First-principles data

PBEsol gives ZrFe2C (Fm-3m) (on the lattice of TiFe2C) a magnetic moment of 0.00 μB/atom.
revPBE+D3 gives SnGe2O6 (C2) a computed E_g (direct) of 2.881 eV.
rev-vdW-DF2 gives CdSnO2 (No. 99) a cell volume per atom of 17.4 Å³/atom.
PBEsol gives Li6In5Ga (No. 156) a DOS within ~0.4 eV of E_F of 0.190 states/eV per atom.
Experimentally, ZnO (P63mc) has a Young's modulus of 122 GPa (single crystal) and a Poisson's ratio of 0.345 (isotropic average of measured elastic constants). Experimentally, ZnO (zincite, P63mc) has a shear modulus of 46.3 GPa (298 K, isotropic average, constant electric field). CHGNet 0.3.0 (machine-learned potential) predicts that B1 ZnO has a Hill-averaged shear modulus G_H of 41.40 GPa, a Young's modulus (Voigt–Reuss–Hill average) of 114.0 GPa, a stiffness matrix element C11 of 185.5 GPa, a stiffness matrix element C12 of 139.4 GPa, a stiffness matrix element C44 of 61.18 GPa and a Hill-averaged Poisson ratio of 0.377.
r²SCAN+rVV10 predicts that NbWSe2Te2 (No. 156) (-3% (0001) biaxial strain) has a DOS within ~0.2 eV of E_F of 0.635 states/eV per atom.
HSE06@PBE gives AgInSeS (No. 24) a computed E_g (direct) of 1.047 eV.
SevenNet-l3i5 (machine-learned potential) gives Ba2RuNbO6 (No. 123) (+1.5% (110) biaxial strain) a cell volume per atom of 14.1 Å³/atom.
In the lab, unstrained MoB (MoB type, I41/amd) shows a = 3.11 Å. In the lab, unstrained MoB (α, I41/amd) shows a density of 8.65 g/cm³. LDA predicts that MoB (No. 141) (-1.6% (001) biaxial strain) has a unit-cell edge length a of 3.041 Å, a lattice parameter c of 17.02 Å, a mass density of 9.015 g/cm^3, an average nearest-neighbour interatomic distance of 2.048 Å, a minimum distance from B to its nearest neighbors of 1.830 Å and a distance from B to its farthest first-shell neighbor of 1.830 Å.
In the lab, B6O (R-3m) shows a volume of 7.37 Å³/atom (diffraction). PBEsol predicts that B6O (No. 166) has a cell volume per atom of 7.3 Å³/atom.
r2SCAN gives Li4ZrCO6 (C2) (at 16 GPa) a computed E_g (direct) of 4.947 eV.
RPBE gives LiOsO3 (No. 167) (ε_biax = +3% in the (0001) plane, all other strains zero) a DOS within ~0.2 eV of E_F of 0.581 states/eV per atom.
LDA predicts that Pb2NbTiO6 (No. 123) (+1.2% (110) biaxial strain) has a unit-cell edge length a of 3.955 Å, a lattice parameter c of 7.997 Å, a mass density of 8.648 g/cm^3, an average nearest-neighbour interatomic distance of 2.123 Å, a minimum distance from Ti to its nearest neighbors of 1.977 Å and a distance from Ti to its farthest first-shell neighbor of 1.981 Å.
PET-OMat-S (machine-learned potential) predicts that PtAs2 (No. 15) (constrained to the NiAs2 lattice) (remark: without LO-TO splitting) has a highest Γ-point phonon frequency of 333 cm⁻¹.
PBEsol predicts that a sheet of TiZr2S6 (-1.2% uniaxial strain in its plane, at right angles to a shortest lattice vector) has a conduction band minimum below the vacuum level of 5.60 eV.
PBEsol predicts that Ba2CuB6O12 (R-3) (remark: doubtful) has a DOS within ~0.4 eV of E_F of 0.136 states/eV per atom and a spin polarization P close to the Fermi level of -93.29 %.